MnRu3 (Pmmn, No. 59)
functional: SevenNet-0 (machine-learned potential)
remark: without LO-TO splitting
maximum zone-center phonon frequency (no LO-TO splitting): 253 cm-1

S2Zr (P6_3mc, No. 186)
functional: r²SCAN+rVV10
calculated bandgap energy: 1.28 eV
experiment: S2Zr (phase not stated): band gap 1.68 eV (indirect)

RuBi2O6 (C2/m), -0.8% biaxial strain in the (100) plane
functional: PBEsol+DMFT
largest paramagnetic-state d-shell local moment at long times: 0.251 μB
largest instantaneous d-electron local moment: 1.677 μB
m*/m_band: 1.202

LiYTi2O6 (R3), +1% uniaxial strain along [11-20]
functional: HSE06+BSE
binding energy of the first direct exciton: 0.646 eV
energy of the first bright exciton: 4.261 eV
refractive index at 589 nm including excitonic effects: 2.405

sellaite (F2Mg)
functional: r²SCAN+D3(BJ)
cell volume per atom: 10.6 Å^3/atom
experiment: volume 10.87 Å³/atom (diffraction)

α-cristobalite O2Si (P4_12_12, No. 92)
functional: r2SCAN
cell volume per atom: 14.4 Å^3/atom
experiment: volume 14.11 Å³/atom (10 K, diffraction)

C5H12Cl2N4OZn (P-1, No. 2), at 6 GPa
functional: mTASK
electron effective mass m*: 2.90 m0

O11SrTa4 (P6_322, No. 182), +2% uniaxial strain along [1-100]
functional: r2SCAN
cell volume per atom: 13.2 Å^3/atom
experiment: unstrained O11SrTa4 (P6322): volume 13.05 Å³/atom (295 K, diffraction)

Fe5NiPt4 (Pmmm, No. 47)
functional: PBEsol
cell volume per atom: 12.9 Å^3/atom

hawleyite (CdS), +1% uniaxial strain along [110]
functional: mBJ
harmonic mean of the directional hole effective masses: 0.541 m0
experiment: unstrained CdS (wurtzite, P63mc): hole mass 0.8 m_e

SnTe2 (P63mc), +3% uniaxial strain along [0001]
functional: HSE06+D3(BJ)
calculated bandgap energy: 0.00 eV

Ta4Ir5As5 (I-4)
functional: mBJ
electron effective mass m*: 0.34 m0

Ag3Ba3CaPd3Sr2 (C2, No. 5), -2% biaxial strain in the (100) plane
functional: rev-vdW-DF2
electronic density of states near the Fermi level (within about 0.4 eV): 0.509 states/eV per atom

rosiaite-type O6PbSb2, +1.5% uniaxial strain along [1-100]
functional: LDA
harmonic mean of the directional hole effective masses: 0.680 m0
total energy per atom referenced to zero strain: 1.437 meV/atom
uniaxial stress (tension positive): 2.142 GPa

FeRh5 (P4/mmm, No. 123)
functional: AM05
remark: not the ground state
magnetization M: 0.41 μB per atom

Li2Nb6O30Ti7 (P3, No. 143)
functional: LAK
remark: doubtful
electron effective mass m*: 2.02 m0